Relaxed structures from a DFT study of Pt on Ba's site in BaTiO3 (R3m)

They can include metastable forms and reference structures, such as a clean host or a free molecule. Learned potentials proposed many of the starting structures, and made any amorphous part.

A periodic cell (Ba25O78PtTi26), relaxed in r2SCAN with forces of up to 0.12 eV/Å left:
130
Lattice="-2.8399 11.4772 -4.6628 -8.5196 -1.6396 -9.3255 -5.6797 6.5584 9.3255" pbc="T T T"
O -9.907 4.131 -11.571
O -9.933 9.013 -11.485
Ti -11.358 9.828 -10.674
O -8.523 3.282 -9.256
Ba -8.519 8.195 -9.291
O -14.179 13.043 -9.273
O -9.957 5.749 -9.231
O -11.366 8.15 -9.22
O -12.797 10.645 -9.247
O -9.893 10.693 -9.219
O -7.101 10.665 -9.231
Ti -8.514 1.539 -8.283
Ti -11.345 6.558 -8.242
Ti -8.486 11.472 -8.243
Ba -8.514 4.904 -7.001
Ba -11.331 9.818 -7.013
Ba -5.654 9.844 -6.97
O -8.517 0.01 -6.903
O -9.97 2.468 -6.917
O -7.06 2.489 -6.882
O -11.362 4.881 -6.891
O -5.664 4.901 -6.896
O -12.796 7.389 -6.888
O -9.902 7.382 -6.882
O -7.107 7.385 -6.889
O -8.505 9.805 -6.897
O -12.706 12.269 -6.901
O -9.929 12.296 -6.883
Ti -11.336 3.257 -5.939
Ti -5.672 3.275 -5.919
Ti -8.477 8.207 -5.897
Ti -11.283 13.078 -5.9
Ba -8.481 1.619 -4.68
Ba -11.327 6.538 -4.656
Ba -14.185 11.475 -4.661
Ba -8.482 11.467 -4.651
O -5.66 1.622 -4.561
O -9.86 4.112 -4.603
O -7.088 4.117 -4.562
O -4.212 4.12 -4.568
Ba -5.67 6.557 -4.647
O -12.746 9.033 -4.569
O -9.962 9.033 -4.561
O -7.079 9.035 -4.567
O -4.325 8.958 -4.564
O -11.351 11.46 -4.564
O -5.697 11.462 -4.607
O -9.936 13.931 -4.559
O -12.871 13.986 -4.564
O -8.5 6.531 -4.547
O -15.711 13.97 -4.46
Ti -8.456 4.92 -3.583
Ti -11.341 9.837 -3.585
Ti -5.587 9.876 -3.619
Ti -2.823 4.859 -3.55
Ti -14.165 14.716 -3.443
Ba -11.108 3.126 -2.511
Ba -5.654 13.098 -2.369
Ba -5.636 3.264 -2.314
O -2.826 3.288 -2.258
Ba -14.192 8.179 -2.313
Ba -8.48 8.213 -2.335
Ba -2.853 8.202 -2.309
O -14.196 13.121 -2.252
Ba -11.346 13.107 -2.314
O -4.224 0.838 -2.235
O -8.465 3.23 -2.232
O -10.006 5.728 -2.21
O -7.088 5.74 -2.233
O -4.281 5.75 -2.235
O -5.68 8.15 -2.211
O -11.354 8.158 -2.242
O -4.264 10.646 -2.233
O -12.801 10.678 -2.24
O -9.916 10.665 -2.23
O -7.126 10.686 -2.225
O -8.518 13.096 -2.219
O -12.774 15.576 -2.242
O -12.864 5.792 -2.147
Ti -8.503 11.476 -1.252
Ti -2.751 1.575 -1.248
Ti -11.304 6.614 -1.187
Ti -5.666 6.554 -1.245
Ti -14.199 11.415 -1.214
Pt -13.056 4.27 -0.792
Ba -8.511 4.901 0.004
Ba -2.833 4.907 -0.006
Ba -5.671 9.816 -0.007
Ba -11.357 9.858 0.012
Ba -8.497 14.745 0.016
O -4.3 2.484 0.114
O -1.411 2.505 0.053
O -5.694 4.883 0.104
O -9.927 7.385 0.078
O -7.134 7.382 0.11
O -4.239 7.375 0.108
O -12.76 7.48 0.092
O -8.516 9.8 0.104
O -12.748 12.319 0.095
O -9.957 12.315 0.108
O -7.071 12.292 0.111
O -11.356 14.734 0.101
O -11.421 4.988 0.207
Ti -5.662 3.27 1.089
Ti -8.502 8.206 1.097
Ti -11.356 13.115 1.082
Ti -5.643 13.06 1.059
Ba -5.669 6.547 2.334
Ba -8.509 11.471 2.342
O -7.137 4.108 2.44
O -4.245 4.113 2.429
O -8.526 6.52 2.429
Ba -11.38 6.565 2.351
O -9.949 9.028 2.418
O -7.069 9.025 2.427
O -5.672 11.452 2.421
O -9.897 13.964 2.424
O -7.123 14.003 2.453
O -8.602 16.456 2.521
Ti -8.501 4.919 3.43
Ti -5.655 9.834 3.417
Ti -8.537 14.672 3.489
O -7.063 5.737 4.749
Ba -8.519 8.198 4.663
O -8.51 13.112 4.739
O -4.27 5.744 4.811
O -5.654 8.169 4.754
O -7.107 10.675 4.755
Ti -5.684 6.565 5.742
O -7.157 7.422 6.997

A periodic cell (Ba25O78PtTi26, charge +1, atomic moments summing to 0.9 μB), relaxed in r2SCAN:
130
Lattice="-2.8399 11.4772 -4.6628 -8.5196 -1.6396 -9.3255 -5.6797 6.5584 9.3255" pbc="T T T"
O -9.917 4.138 -11.552
O -9.941 9.024 -11.469
Ti -11.362 9.817 -10.651
O -8.535 3.302 -9.251
Ba -8.525 8.194 -9.26
O -9.965 5.756 -9.215
O -11.374 8.157 -9.21
O -12.808 10.657 -9.231
O -9.904 10.692 -9.207
O -7.114 10.664 -9.215
O -14.191 13.061 -9.239
Ti -8.527 1.496 -8.239
Ti -11.351 6.559 -8.229
Ti -8.504 11.468 -8.234
Ba -8.521 4.905 -6.971
Ba -11.342 9.822 -6.995
Ba -5.662 9.833 -6.957
O -8.521 0.014 -6.9
O -9.976 2.469 -6.899
O -7.072 2.486 -6.872
O -11.368 4.884 -6.87
O -5.673 4.901 -6.879
O -12.81 7.393 -6.876
O -9.911 7.387 -6.869
O -7.115 7.388 -6.873
O -8.507 9.808 -6.883
O -12.728 12.279 -6.88
O -9.943 12.299 -6.869
Ti -11.339 3.256 -5.919
Ti -5.689 3.268 -5.907
Ti -8.486 8.207 -5.88
Ti -11.302 13.082 -5.882
Ba -8.492 1.621 -4.657
O -5.668 1.62 -4.551
O -9.884 4.107 -4.569
Ba -11.332 6.547 -4.646
Ba -5.687 6.545 -4.63
O -12.761 9.034 -4.558
O -7.083 9.04 -4.552
O -4.336 8.967 -4.556
Ba -14.186 11.457 -4.63
Ba -8.495 11.465 -4.639
O -5.697 11.468 -4.596
O -7.103 4.112 -4.544
O -4.218 4.126 -4.55
O -8.512 6.528 -4.532
O -9.97 9.036 -4.547
O -11.363 11.463 -4.547
O -9.943 13.932 -4.538
O -15.741 14.034 -4.456
O -12.875 13.983 -4.547
Ti -8.469 4.915 -3.564
Ti -11.347 9.842 -3.573
Ti -5.592 9.864 -3.6
Ti -2.835 4.797 -3.49
Ti -14.129 14.64 -3.346
Ba -11.156 3.153 -2.449
Ba -5.658 3.258 -2.296
O -2.833 3.308 -2.252
Ba -14.199 8.176 -2.294
Ba -8.479 8.218 -2.324
Ba -2.858 8.195 -2.289
O -14.211 13.139 -2.255
Ba -11.34 13.092 -2.287
Ba -5.666 13.097 -2.34
O -12.8 15.588 -2.255
O -4.226 0.849 -2.214
O -8.491 3.236 -2.209
O -10.024 5.739 -2.198
O -7.097 5.741 -2.215
O -4.291 5.753 -2.222
O -11.362 8.182 -2.238
O -5.687 8.155 -2.2
O -4.265 10.648 -2.222
O -12.814 10.682 -2.218
O -9.923 10.668 -2.215
O -7.132 10.689 -2.208
O -8.526 13.099 -2.2
O -12.899 5.82 -2.134
Ti -2.767 1.538 -1.209
Ti -5.671 6.553 -1.233
Ti -11.279 6.666 -1.185
Ti -8.508 11.479 -1.236
Ti -14.209 11.346 -1.146
Pt -13.19 4.352 -0.735
Ba -8.517 4.901 0.024
Ba -2.853 4.906 0.027
Ba -5.674 9.825 0.01
Ba -11.357 9.861 0.036
Ba -8.503 14.744 0.044
O -4.303 2.484 0.13
O -1.419 2.509 0.069
O -5.705 4.883 0.121
O -11.544 4.953 0.124
O -9.956 7.358 0.091
O -7.149 7.38 0.123
O -4.247 7.379 0.122
O -12.78 7.488 0.107
O -8.531 9.787 0.118
O -12.759 12.323 0.111
O -9.967 12.317 0.127
O -7.084 12.297 0.13
O -11.37 14.736 0.108
Ti -5.669 3.267 1.103
Ti -8.487 8.215 1.128
Ti -11.366 13.114 1.1
Ti -5.654 13.074 1.08
Ba -5.67 6.549 2.338
O -8.534 6.513 2.448
Ba -11.38 6.553 2.356
O -9.965 9.023 2.432
O -7.09 9.019 2.431
Ba -8.522 11.456 2.356
O -5.686 11.453 2.439
O -9.903 13.979 2.435
O -7.151 4.108 2.459
O -4.256 4.113 2.455
O -7.128 14.011 2.471
O -8.554 16.519 2.583
Ti -5.659 9.846 3.427
Ti -8.488 4.927 3.461
Ti -8.537 14.592 3.553
Ba -8.538 8.191 4.674
O -8.509 13.138 4.744
O -7.077 5.733 4.768
O -4.291 5.757 4.835
O -5.673 8.182 4.755
O -7.121 10.678 4.771
Ti -5.689 6.604 5.73
O -7.172 7.427 7.013

A periodic cell (Ba25O78PtTi26, charge +3, atomic moments summing to 0.8 μB), relaxed in r2SCAN:
130
Lattice="-2.8399 11.4772 -4.6628 -8.5196 -1.6396 -9.3255 -5.6797 6.5584 9.3255" pbc="T T T"
O -9.893 4.143 -11.55
O -9.953 9.017 -11.529
Ti -11.357 9.838 -10.647
Ba -8.511 8.209 -9.304
O -8.474 3.206 -9.228
O -9.943 5.751 -9.212
O -11.35 8.171 -9.214
O -12.806 10.681 -9.211
O -9.883 10.685 -9.222
O -7.097 10.676 -9.231
O -14.178 13.105 -9.227
Ti -8.499 11.463 -8.254
Ti -8.632 1.619 -8.189
Ti -11.328 6.581 -8.232
Ba -8.495 4.925 -6.987
Ba -11.333 9.85 -6.996
O -8.531 -0.001 -6.871
O -7.027 2.438 -6.944
O -9.917 2.479 -6.89
O -11.337 4.894 -6.87
O -5.653 4.899 -6.879
O -12.799 7.404 -6.872
O -9.888 7.412 -6.881
O -7.087 7.415 -6.889
O -8.48 9.836 -6.892
Ba -5.609 9.878 -6.933
O -12.726 12.325 -6.886
O -9.925 12.327 -6.877
Ti -11.343 3.287 -5.89
Ti -5.671 3.267 -5.923
Ti -8.456 8.227 -5.89
Ti -11.319 13.12 -5.908
Ba -11.303 6.589 -4.672
Ba -5.659 6.567 -4.653
Ba -14.166 11.47 -4.651
Ba -8.493 1.639 -4.65
O -5.65 1.618 -4.554
O -9.892 4.131 -4.551
O -7.104 4.105 -4.576
O -8.492 6.542 -4.555
O -12.742 9.036 -4.565
O -7.06 9.05 -4.564
O -9.951 9.057 -4.551
O -11.352 11.481 -4.557
Ba -8.493 11.485 -4.643
O -12.841 14.038 -4.553
O -4.203 4.122 -4.542
O -4.279 9.024 -4.535
O -5.692 11.485 -4.54
O -15.588 13.826 -4.488
O -9.902 13.965 -4.546
Ti -8.469 4.913 -3.577
Ti -11.325 9.875 -3.576
Ti -5.578 9.893 -3.578
Ti -2.823 4.88 -3.549
Ti -14.287 14.672 -3.535
Ba -11.302 3.261 -2.317
Ba -5.649 3.276 -2.318
O -12.713 5.791 -2.322
Ba -8.448 8.244 -2.324
Ba -2.852 8.204 -2.294
Ba -14.181 8.26 -2.32
Ba -11.361 13.141 -2.322
Ba -5.678 13.109 -2.288
O -12.768 15.654 -2.274
O -4.084 0.847 -2.225
O -8.484 3.267 -2.224
O -2.771 3.252 -2.239
O -9.937 5.768 -2.202
O -7.054 5.751 -2.232
O -4.263 5.752 -2.22
O -11.34 8.204 -2.205
O -5.668 8.169 -2.211
O -12.79 10.705 -2.219
O -9.915 10.697 -2.231
O -7.131 10.698 -2.195
O -4.263 10.659 -2.21
O -14.186 13.13 -2.222
O -8.511 13.119 -2.222
Ti -5.655 6.563 -1.246
Ti -11.159 6.681 -1.181
Ti -14.187 11.483 -1.231
Ti -8.511 11.498 -1.237
Ti -2.844 1.68 -1.096
Pt -13.675 5.234 -0.771
O -11.751 4.867 -0.045
Ba -8.477 4.918 0.024
Ba -2.844 4.96 0.016
O -13.029 7.086 -0.038
Ba -11.341 9.897 0.027
Ba -5.663 9.855 0.021
Ba -8.505 14.749 0.017
O -4.257 2.47 0.082
O -5.673 4.889 0.113
O -10.002 7.35 0.12
O -7.15 7.394 0.114
O -4.231 7.403 0.123
O -8.536 9.798 0.117
O -12.74 12.332 0.115
O -9.957 12.334 0.118
O -7.077 12.329 0.126
O -11.359 14.753 0.084
O -1.503 2.564 0.174
Ti -5.689 3.292 1.122
Ti -5.654 13.128 1.086
Ti -11.352 13.162 1.088
Ti -8.428 8.259 1.175
Ba -11.404 6.54 2.321
Ba -5.662 6.566 2.33
O -7.103 4.128 2.435
O -4.203 4.124 2.433
O -8.504 6.546 2.449
O -9.937 9.028 2.443
O -7.088 9.032 2.41
Ba -8.513 11.513 2.356
O -5.676 11.461 2.447
O -7.126 14.035 2.447
O -9.861 14.07 2.428
O -8.368 16.663 2.736
Ti -8.557 4.926 3.405
Ti -5.632 9.875 3.439
Ti -8.478 14.711 3.557
Ba -8.523 8.21 4.676
O -8.517 13.127 4.742
O -4.274 5.742 4.765
O -7.067 5.759 4.839
O -5.696 8.187 4.766
O -7.114 10.69 4.762
Ti -5.662 6.57 5.68
O -6.813 7.398 7.41

A periodic cell (Ba25O78PtTi26, charge +6), relaxed in r2SCAN:
130
Lattice="-2.8399 11.4772 -4.6628 -8.5196 -1.6396 -9.3255 -5.6797 6.5584 9.3255" pbc="T T T"
O -9.929 4.127 -11.561
O -9.961 8.905 -11.459
Ti -11.329 9.664 -10.51
Ba -8.507 8.196 -9.286
O -12.758 10.711 -9.292
O -9.924 10.69 -9.27
O -8.54 3.287 -9.231
O -9.967 5.771 -9.211
O -11.36 8.197 -9.202
O -7.112 10.677 -9.203
O -14.177 13.103 -9.241
Ti -11.367 6.5 -8.199
Ti -8.521 11.465 -8.247
Ti -8.519 1.872 -8.04
O -8.444 -0.218 -7.292
O -9.916 2.393 -6.958
Ba -11.349 9.845 -6.988
Ba -5.696 9.833 -7.014
O -7.133 2.449 -6.901
O -11.341 4.905 -6.881
O -5.676 4.885 -6.888
Ba -8.528 4.973 -6.935
O -12.804 7.391 -6.867
O -9.903 7.408 -6.853
O -7.098 7.379 -6.892
O -8.52 9.806 -6.88
O -12.756 12.319 -6.896
O -9.976 12.31 -6.885
Ti -5.594 3.331 -5.854
Ti -8.556 8.211 -5.89
Ti -11.359 13.109 -5.94
Ti -11.472 3.348 -5.771
Ba -14.16 11.464 -4.663
Ba -8.503 1.655 -4.62
O -9.9 4.108 -4.568
O -7.122 4.125 -4.551
O -4.258 4.113 -4.585
Ba -5.721 6.529 -4.625
Ba -11.349 6.585 -4.632
O -12.734 9.05 -4.569
O -6.859 9.132 -4.579
O -3.591 10.843 -4.597
O -4.938 11.139 -4.624
Ba -8.554 11.475 -4.644
O -15.686 13.847 -4.551
O -9.86 13.954 -4.553
O -12.921 14.077 -4.552
O -5.67 1.611 -4.535
O -8.51 6.558 -4.517
O -9.92 9.059 -4.538
O -11.359 11.482 -4.544
Ti -8.514 4.896 -3.574
Ti -2.83 4.968 -3.583
Ti -11.348 9.875 -3.574
Ti -14.363 14.686 -3.528
Ti -5.823 9.788 -3.185
Ba -11.381 3.314 -2.274
Ba -5.685 3.252 -2.315
Ba -2.842 8.14 -2.252
Ba -8.533 8.189 -2.297
O -5.642 8.193 -2.284
Ba -14.188 8.262 -2.344
O -7.078 10.697 -2.285
Ba -5.622 13.138 -2.303
Ba -11.404 13.157 -2.33
O -8.517 3.257 -2.227
O -2.837 3.288 -2.237
O -10.054 5.698 -2.197
O -4.302 5.747 -2.22
O -7.087 5.758 -2.195
O -11.373 8.143 -2.231
O -4.255 10.564 -2.153
O -12.802 10.688 -2.225
O -9.901 10.69 -2.211
O -14.221 13.1 -2.246
O -8.498 13.11 -2.24
O -12.769 15.635 -2.233
O -4.213 0.811 -2.136
O -13.076 5.758 -1.848
Ti -2.819 1.729 -1.321
Ti -5.691 6.411 -1.156
Ti -14.202 11.478 -1.247
Ti -11.214 6.655 -1.146
Ti -8.643 11.565 -1.129
O -1.163 2.233 -0.041
Ba -8.502 4.882 0.041
Ba -11.343 9.888 0.038
Ba -8.536 14.777 0.005
O -4.163 2.417 0.144
O -5.65 4.902 0.085
Ba -2.846 4.936 0.052
Pt -13.775 5.841 0.059
O -9.934 7.331 0.073
O -7.116 7.398 0.103
O -4.224 7.393 0.125
O -12.71 7.463 0.119
O -8.512 9.795 0.093
Ba -5.675 9.824 0.107
O -12.737 12.326 0.115
O -9.902 12.313 0.086
O -7.043 12.307 0.075
O -11.345 14.718 0.115
O -11.841 4.972 0.195
Ti -5.635 13.117 1.033
Ti -5.666 3.213 1.14
Ti -8.433 8.225 1.135
Ti -11.44 13.171 1.151
Ba -8.503 11.478 2.335
O -7.107 4.102 2.417
O -8.51 6.54 2.423
Ba -11.332 6.565 2.403
Ba -5.687 6.554 2.383
O -9.989 9.036 2.424
O -7.098 9.021 2.429
O -5.66 11.437 2.424
O -7.088 13.934 2.379
O -8.548 16.36 2.443
O -4.213 4.136 2.462
O -9.917 14.001 2.534
Ti -8.536 4.923 3.391
Ti -5.634 9.855 3.439
Ti -8.368 14.697 3.363
Ba -8.528 8.206 4.64
O -7.052 5.752 4.757
O -4.211 5.766 4.797
O -5.638 8.174 4.808
O -7.151 10.72 4.764
O -8.577 13.155 4.772
Ti -5.816 6.6 5.837
O -7.199 7.4 6.946

A periodic cell (Ba25O78PtTi26, charge +5, atomic moments summing to 0.9 μB), relaxed in r2SCAN:
130
Lattice="-2.8399 11.4772 -4.6628 -8.5196 -1.6396 -9.3255 -5.6797 6.5584 9.3255" pbc="T T T"
O -9.922 4.142 -11.552
O -9.955 8.892 -11.48
Ti -11.354 9.704 -10.639
Ba -8.527 8.211 -9.293
O -12.777 10.712 -9.327
O -9.924 10.698 -9.286
O -8.552 3.267 -9.218
O -9.972 5.77 -9.21
O -11.385 8.184 -9.234
O -7.12 10.685 -9.209
O -14.192 13.113 -9.22
Ti -8.545 11.483 -8.265
Ti -11.372 6.557 -8.234
Ti -8.521 1.838 -8.059
O -8.412 -0.255 -7.28
Ba -5.743 9.85 -6.983
Ba -11.35 9.855 -7.019
O -9.941 2.388 -6.949
O -7.143 2.456 -6.901
O -5.671 4.894 -6.875
Ba -8.541 4.971 -6.947
O -12.811 7.4 -6.885
O -9.907 7.417 -6.869
O -7.103 7.38 -6.9
O -8.521 9.814 -6.886
O -12.761 12.322 -6.895
O -9.984 12.318 -6.899
O -11.362 4.886 -6.843
Ti -5.623 3.31 -5.859
Ti -8.54 8.222 -5.888
Ti -11.365 13.122 -5.928
Ti -11.445 3.336 -5.789
O -3.231 10.585 -4.94
Ba -11.335 6.595 -4.653
Ba -8.557 11.518 -4.658
O -5.694 1.627 -4.564
Ba -8.514 1.655 -4.619
O -9.91 4.103 -4.563
O -7.128 4.126 -4.555
O -4.251 4.096 -4.568
Ba -5.717 6.527 -4.632
O -12.736 9.043 -4.574
O -6.928 9.028 -4.565
O -9.921 9.069 -4.55
Ba -14.139 11.433 -4.638
O -5.724 11.471 -4.586
O -9.893 13.966 -4.555
O -8.529 6.546 -4.539
O -11.371 11.48 -4.547
O -15.589 13.783 -4.508
O -12.871 14.063 -4.55
Ti -8.511 4.907 -3.577
Ti -11.341 9.87 -3.583
Ti -2.837 4.779 -3.465
Ti -14.307 14.669 -3.512
Ti -5.866 9.995 -3.35
Ba -11.352 3.315 -2.254
Ba -5.682 3.265 -2.298
Ba -2.853 8.148 -2.264
Ba -8.497 8.217 -2.32
O -5.629 8.198 -2.296
Ba -14.195 8.263 -2.311
O -4.272 10.581 -2.258
O -7.118 10.673 -2.257
Ba -5.649 13.149 -2.342
Ba -11.387 13.157 -2.333
O -4.252 0.866 -2.213
O -8.532 3.266 -2.228
O -2.822 3.321 -2.236
O -10.033 5.72 -2.211
O -7.091 5.772 -2.216
O -4.298 5.751 -2.228
O -11.346 8.176 -2.248
O -12.81 10.686 -2.208
O -9.916 10.7 -2.206
O -14.186 13.111 -2.225
O -8.512 13.105 -2.208
O -12.769 15.638 -2.24
O -13.012 5.79 -1.941
Ti -5.684 6.547 -1.255
Ti -2.826 1.511 -1.211
Ti -11.207 6.683 -1.183
Ti -14.21 11.483 -1.245
Ti -8.644 11.588 -1.147
O -1.109 2.198 -0.036
Ba -8.49 4.91 0.028
Ba -2.871 4.944 0.042
Pt -13.695 5.795 0
Ba -5.679 9.842 0.037
Ba -11.342 9.891 0.036
Ba -8.543 14.768 0.008
O -4.222 2.519 0.137
O -5.683 4.916 0.107
O -11.788 4.961 0.143
O -9.931 7.342 0.071
O -7.119 7.416 0.096
O -4.231 7.394 0.119
O -12.71 7.479 0.127
O -8.528 9.793 0.113
O -12.742 12.319 0.123
O -9.917 12.319 0.111
O -7.058 12.308 0.082
O -11.366 14.723 0.113
Ti -5.637 13.115 1.02
Ti -5.676 3.295 1.088
Ti -8.441 8.227 1.123
Ti -11.449 13.165 1.126
Ba -8.515 11.444 2.346
O -7.122 4.118 2.445
O -8.501 6.542 2.446
Ba -11.326 6.564 2.385
Ba -5.69 6.562 2.356
O -10.001 9.035 2.43
O -7.097 9.034 2.423
O -5.667 11.455 2.41
O -7.106 13.968 2.385
O -4.231 4.152 2.495
O -9.882 14.122 2.533
O -8.703 16.583 3.138
Ti -8.541 4.916 3.403
Ti -5.648 9.879 3.404
Ti -8.364 14.503 3.533
Ba -8.547 8.188 4.668
O -7.018 5.727 4.85
O -5.663 8.207 4.777
O -7.139 10.705 4.766
O -8.578 13.15 4.762
O -4.262 5.767 4.913
Ti -5.754 6.709 5.78
O -7.21 7.404 6.972

A periodic cell (Ba11O36PtTi12, charge +4), relaxed in r2SCAN with forces of up to 0.26 eV/Å left:
60
Lattice="-5.6797 6.5584 -4.6628 2.8399 8.198 4.6628 5.6797 6.5584 -4.6628" pbc="T T T"
Ba -0.033 9.821 -6.983
O 1.46 12.213 -6.883
O 1.393 17.142 -6.916
O -1.444 12.122 -6.776
Ti -0.07 12.972 -5.951
Ba -2.876 11.416 -4.656
O -2.743 6.531 -4.608
Pt 5.161 7.237 -4.614
O -1.422 9.042 -4.553
O 1.429 8.957 -4.613
O 4.252 8.987 -4.597
O 0.036 11.407 -4.559
Ba 2.819 11.524 -4.596
O 4.256 13.933 -4.627
O 1.43 13.997 -4.637
O 2.797 16.461 -4.569
O 3.281 6.425 -4.455
O 2.739 19.775 -4.524
Ti -0.038 9.797 -3.594
Ti 2.697 14.831 -3.569
Ti -2.793 5.083 -3.405
Ti 5.608 9.985 -3.409
Ti 2.666 4.926 -3.269
O 5.565 7.866 -2.602
O -2.853 12.947 -2.476
O -1.308 15.463 -2.377
Ba -0.033 3.259 -2.31
O -1.45 5.707 -2.293
O 1.408 5.738 -2.273
O -0.025 8.147 -2.251
Ba -2.915 8.177 -2.337
Ba 2.796 8.212 -2.26
O 4.3 10.579 -2.272
Ba 0.012 13.098 -2.35
O 1.456 15.543 -2.285
O -0.012 17.978 -2.3
O 5.683 17.964 -2.308
O -1.401 10.645 -2.233
O 1.47 10.638 -2.228
O 2.85 13.052 -2.244
Ba 5.678 13.183 -2.236
O 4.361 15.541 -2.246
Ti -2.759 11.489 -1.372
Ti 2.698 11.538 -1.175
Ti -0.138 16.228 -1.2
Ti 5.565 16.487 -1.242
Ti -0.066 6.715 -1.074
O 1.165 2.053 -0.071
O 4.244 7.371 -0.011
Ba 5.613 9.827 0.033
Ba -0.015 9.859 0.022
O 1.372 12.269 0.041
O -1.627 12.526 -0.016
Ba 2.828 14.747 0.005
O 0.004 4.833 0.094
O 1.353 7.4 0.079
O 4.427 12.361 0.072
O 2.811 9.771 0.157
Ti 2.912 8.15 1.112
O 1.632 8.927 2.748

A periodic cell (Ba11O36PtTi12, charge +1, atomic moments summing to 0.9 μB), relaxed in r2SCAN with forces of up to 0.46 eV/Å left:
60
Lattice="-5.6797 6.5584 -4.6628 2.8399 8.198 4.6628 5.6797 6.5584 -4.6628" pbc="T T T"
Ba 0.016 9.839 -6.974
O -2.841 9.845 -6.884
O 2.885 9.794 -6.916
O -1.438 12.287 -6.934
O 1.395 12.278 -6.885
O -0.015 14.76 -6.877
Ti -0.011 13.11 -6.019
Ti 2.827 8.195 -5.817
Ba 0.005 6.557 -4.651
Ba 2.826 11.503 -4.673
Ba 0.031 16.402 -4.698
O 2.76 6.524 -4.567
O -1.545 8.942 -4.597
O 1.36 8.997 -4.617
O -0.042 11.404 -4.602
O 4.238 13.931 -4.587
O 1.445 13.951 -4.583
O 2.842 16.369 -4.608
O 4.127 9.108 -4.495
Ti 5.542 9.772 -3.592
Ti 2.842 14.705 -3.604
Ti 0.072 9.905 -3.496
O -1.293 15.649 -2.504
Ba -2.888 8.173 -2.386
Ba 0.031 13.112 -2.356
O -1.429 5.79 -2.305
Ba 2.819 8.175 -2.324
O 1.387 10.638 -2.336
O -4.158 10.723 -2.288
O -1.444 10.712 -2.261
O 2.855 13.098 -2.265
Ba 5.752 13.123 -2.298
O 4.41 15.58 -2.268
O 1.373 5.762 -2.226
O -0.016 8.173 -2.238
O 4.237 10.671 -2.242
O 1.461 15.589 -2.24
O -2.715 13.323 -1.949
Ti -0.043 6.542 -1.283
Ti 0.131 16.461 -1.255
Ti -2.818 11.426 -1.163
Ti 2.941 11.533 -1.183
Pt -2.371 15.025 -0.748
O 1.13 2.159 -0.058
O -0.406 14.667 -0.064
Ba 2.832 4.911 0.001
O 4.199 7.332 0.049
Ba 0.011 9.806 -0.01
O 2.772 9.818 0.043
O 4.219 12.277 0.039
O 1.34 12.368 0.045
O 0.001 4.814 0.074
O 7.032 12.254 0.088
O 1.44 7.378 0.181
O -1.394 12.141 0.151
Ti 2.891 8.207 1.021
Ti -0.098 13.02 1.087
Ti 5.809 13.18 1.092
Ba 2.837 11.515 2.298
O 1.65 9.023 2.733

A periodic cell (Ba11O36PtTi12, charge +6), relaxed in r2SCAN with forces of up to 0.44 eV/Å left:
60
Lattice="-5.6797 6.5584 -4.6628 2.8399 8.198 4.6628 5.6797 6.5584 -4.6628" pbc="T T T"
O -0.078 12.835 -8.065
O 1.024 12.414 -7.328
Ba -0.085 9.784 -6.9
O 2.821 9.86 -6.865
O 1.436 17.254 -6.854
O -0.04 14.761 -6.829
Ti 2.68 8.296 -5.826
Ti -2.846 8.062 -5.628
Ti 0.056 13.252 -5.517
O -0.019 11.521 -4.776
O 4.541 8.64 -4.679
Ba -0.024 6.549 -4.638
O -1.38 9.008 -4.563
O 1.528 8.952 -4.597
Ba -2.876 11.452 -4.581
Ba 2.877 11.459 -4.6
O 1.434 13.899 -4.601
Ba -0.025 16.409 -4.561
O -2.762 6.53 -4.529
O -4.154 9.093 -4.458
O -1.417 13.897 -4.531
O 4.232 13.946 -4.543
O 2.836 16.35 -4.536
O 1.412 18.734 -4.485
Ti 5.855 9.846 -3.467
Ti 2.948 14.761 -3.469
Ti -0.13 9.846 -3.392
Ba 2.863 8.204 -2.351
Ba -0.007 3.284 -2.271
O 2.826 3.424 -2.269
O 1.478 5.807 -2.322
O 4.188 10.646 -2.284
O -1.378 10.673 -2.339
O 1.413 10.656 -2.293
O 2.797 13.106 -2.255
Ba 5.658 13.069 -2.319
O -1.419 5.758 -2.201
Ba -2.832 8.216 -2.249
O -0.003 8.182 -2.24
Ba -0.07 13.125 -2.212
O 1.231 15.603 -2.219
O 4.244 15.561 -2.227
Ti 2.813 11.45 -1.318
Ti -0.033 6.542 -1.25
Ti -2.953 11.531 -0.916
Ba -0.009 9.815 0.004
O 4.242 12.299 0.042
O -0.007 4.822 0.09
O 1.468 7.346 0.114
O 2.849 9.773 0.113
O -1.372 12.196 0.107
O 1.39 12.277 0.09
O 6.081 14.663 0.056
Ti 0.041 13.014 1.034
Ti 2.765 8.216 1.051
Ti 5.495 12.968 1.123
O 1.429 8.991 2.391
O 2.723 6.787 2.821
O 4 9.001 2.825
Pt 2.336 8.457 4.026
